How well do first-principles methods describe Cu2C3N3H5I2 (P-1)?

### Volume
| source | value | notes |
|---|---|---|
| r²SCAN+rVV10 | 14.43 Å³/atom | calculated |
| lab | 15.11 Å³/atom | 293 K, diffraction |